LAK gives celestine (SrSO₄) a volume of 12.9 Å³ per atom. When it is measured, the volume is 12.78 Å³/atom (diffraction).